Computed values

[DFT-LDA] Pd2 Pt1 (P-3m1): cell volume per atom = 14.3 Å³/atom
[AM05] InB3P2Sb2 (P-4m2): cell volume per atom = 17.8 Å³/atom
[r2SCAN meta-GGA] chlorargyrite (silver chloride): cell volume per atom = 21.3 Å³/atom; vs measured: volume = 21.33 Å³/atom (diffraction)
[rVV10] HfZrS3Te (P3m1): cell volume per atom = 24.9 Å³/atom
[HSE06 hybrid DFT] Pt1 Te1 (Cmcm): cell volume per atom = 21.5 Å³/atom; vs measured: Pt1 Te1 (P63/mmc): volume = 19.93 Å³/atom (diffraction)
[DFT-LDA] Cu1 Ni4 Sc1 (F-43m): cell volume per atom = 11.7 Å³/atom
[DFT (PBEsol)] BaSi2 (P4332), -1% biaxial strain in the (111) plane: cell volume per atom = 24.3 Å³/atom; vs measured: unstrained BaSi2 (P-3m1): volume = 25.20 Å³/atom (diffraction)
[DFT (PBEsol)] Bi1 Br6 Cs1 Mg1 (P312): cell volume per atom = 39.4 Å³/atom
[HSE06 hybrid DFT] Hg1 S2 Zn1 (Pmn2_1): cell volume per atom = 22.7 Å³/atom
[HSE06 hybrid DFT] Ag1 Rb1 Te1 (P4/nmm): cell volume per atom = 33.4 Å³/atom
[MACE-MPA-0 (machine-learned potential)] Cu1 In1 O3 Sr2 Te1 (P4/nmm): cell volume per atom = 18.8 Å³/atom
[MACE-MPA-0 (machine-learned potential)] In2Al2PSbAs2 (Pm): cell volume per atom = 26.9 Å³/atom